Task: estimate the r²SCAN+rVV10 result for scheelite-type CaMoO4 [I41/a].
Answer: cell volume per atom 12.8 Å3/atom
Experimentally, CaMoO4 (I41/a) has a volume of 12.98 Å³/atom (diffraction).

Task: estimate the DFT (r2SCAN) result for HfScCN [P4/nmm, No. 129].
Answer: cell volume per atom 12.0 Å3/atom

Q: What does DFT (PBE) give for Rh₅ZrKAs₂ [P4/mmm, No. 123]?
A: The cell volume per atom is 19.0 Å3/atom.

Q: What does DFT (r2SCAN) give for GaAsO4 [P21/c]?
A: The cell volume per atom is 9.5 Å3/atom.
When GaAsO4 (P3121) is measured, the volume is 13.63 Å³/atom (293 K, diffraction).

Task: estimate the DFT (r2SCAN) result for AlCu₄Ca [Cmmm, No. 65].
Answer: cell volume per atom 15.3 Å3/atom

Task: estimate the HSE06+D3 result for Nb₂TeSe₂O₁₃ [C2, No. 5].
Answer: cell volume per atom 14.0 Å3/atom

Q: What does DFT (r2SCAN) give for La₃AsS₃ [R3c, No. 161]?
A: The cell volume per atom is 24.9 Å3/atom.

Task: estimate the DFT (PBE) result for BaCa3Sb2 [P4/nmm].
Answer: cell volume per atom 35.0 Å3/atom

Task: estimate the DFT (r2SCAN) result for Sc₂Ba₃O₅S [P4/mmm, No. 123].
Answer: cell volume per atom 17.9 Å3/atom

Q: What does r²SCAN+D4 give for YOF [P2₁/c, No. 14]?
A: The cell volume per atom is 14.1 Å3/atom.
In experiments on YOF (R-3m), the volume is 13.10 Å³/atom (diffraction).

Task: estimate the DFT (r2SCAN) result for NaInTe2O8 [P2/c].
Answer: cell volume per atom 12.5 Å3/atom

Task: estimate the DFT (PBE) result for Pb₄RhCs [P4/nbm, No. 125].
Answer: cell volume per atom 35.6 Å3/atom

Task: estimate the r²SCAN+rVV10 result for Pt₃NaB [Pm3̄m, No. 221].
Answer: cell volume per atom 14.6 Å3/atom
Experiment gives Pt3NaB (P6/mmm) a volume of 14.67 Å³/atom (diffraction).

Task: estimate the r²SCAN+rVV10 result for LiSbTeO6 [R3].
Answer: cell volume per atom 10.8 Å3/atom

Q: What does DFT (r2SCAN) give for VNaN₂ [I4̄2d, No. 122]?
A: The cell volume per atom is 13.4 Å3/atom.

Task: estimate the DFT (r2SCAN) result for CaSiF₆ [R3̄, No. 148].
Answer: cell volume per atom 13.5 Å3/atom

Task: estimate the DFT (r2SCAN) result for Li₃NaSiO₄ [P1, No. 1].
Answer: cell volume per atom 10.1 Å3/atom
Experiment gives Li3NaSiO4 (I41/a) a volume of 10.20 Å³/atom (293 K, diffraction).

Task: estimate the r²SCAN+U result for MnY₂KO₅ [Immm, No. 71].
Answer: cell volume per atom 13.5 Å3/atom

Task: estimate the DFT (r2SCAN) result for CeZrNi2 [Pmmn].
Answer: cell volume per atom 18.3 Å3/atom

Task: estimate the DFT (r2SCAN) result for Ag₅CuPd₂ [I4mm, No. 107] (no spin).
Answer: cell volume per atom 15.9 Å3/atom

Q: What does r²SCAN+rVV10 give for Be3ZnPo2Te2 [C2]?
A: The cell volume per atom is 25.0 Å3/atom.

Task: estimate the DFT (r2SCAN) result for InPtLaGe [Immm, No. 71].
Answer: cell volume per atom 23.0 Å3/atom

Task: estimate the r²SCAN+D4 result for Sc₂SeS₂ [C2/m, No. 12].
Answer: cell volume per atom 22.0 Å3/atom

Task: estimate the r²SCAN+rVV10 result for ordered ThGe₀.₅Si₁.₅ [Imm2, No. 44].
Answer: cell volume per atom 20.9 Å3/atom

Task: estimate the DFT (r2SCAN) result for Pt₃Ba [R3̄m, No. 166].
Answer: cell volume per atom 24.6 Å3/atom

Task: estimate the DFT (PBE) result for CuLa [Pm3̄m, No. 221].
Answer: cell volume per atom 24.6 Å3/atom

Task: estimate the DFT (r2SCAN) result for V₂Si₂O₉ [Cm, No. 8].
Answer: cell volume per atom 18.7 Å3/atom

Task: estimate the DFT (r2SCAN) result for Ni₂RaAs₂ [I4/mmm, No. 139].
Answer: cell volume per atom 21.1 Å3/atom

Q: What does r²SCAN+rVV10 give for AuYSe₂ [Pnma, No. 62]?
A: The cell volume per atom is 26.4 Å3/atom.

Q: What does DFT (r2SCAN) give for UPaAs₄ [P2₁/m, No. 11]?
A: The cell volume per atom is 22.5 Å3/atom.

Task: estimate the r²SCAN+rVV10 result for LaGe [Cmcm, No. 63] (no spin).
Answer: cell volume per atom 26.8 Å3/atom

Q: What does r²SCAN+rVV10 give for PtIrY₂Sr [Pmmn, No. 59]?
A: The cell volume per atom is 27.5 Å3/atom.